wittichenite BiCu3S3 was studied in DFT (r2SCAN), where its lattice constant a equals 6.826 Å, its lattice constant b equals 7.626 Å and its lattice constant c equals 10.365 Å. Measurements on it find a = 6.716, b = 7.723, c = 10.395 Å (diffraction, on the paper's own axes). EuIG (europium iron garnet) was studied in DFT (r2SCAN), where its elastic constant C33 equals 254 GPa, its elastic constant C44 equals 68.5 GPa and its elastic constant C66 equals 68.5 GPa. Experimentally, it has a C44 of 76.2 GPa (garnet, single crystal, 300 K).